First-principles data

LiRu6P4 (P-6m2)
functional: r2SCAN
E_f: -0.58 eV atom⁻¹

KLi2BO3 (Pnma)
functional: r2SCAN+rVV10
volume per atom: 11.4 Å³ per atom
expt.: volume 11.82 Å³/atom (diffraction)